Calculations on Ga2 In5 Sb7 (R3m) with MACE-MPA-0 (machine-learned potential) (remark: without LO-TO splitting) yield a top optical phonon of 191 cm⁻¹.
With PBEsol, we obtain for CoNiSi4 (C2/m) (+1.5% biaxial strain in the (001) plane) a volume of 12.8 Å³ per atom.
Calculations on ordered W0.25Mo0.75N (C2/m) ((100) plane strained biaxially by +2.4%, remaining dimensions unchanged) with r2SCAN yield a density of states within about 0.2 eV of the Fermi level of 0.411 states/eV per atom, an energy relative to the unstrained cell of 26.65 meV/atom and a mean in-plane stress, positive in tension of 17.02 GPa.
With PET-OMat-S (machine-learned potential), we obtain for cubic perovskite STO (biaxially strained by -0.8% in the (001) plane) a volume of 12.1 Å³ per atom. As measured, unstrained SrTiO3 (Pm-3m) has a volume of 11.85 Å³/atom (diffraction).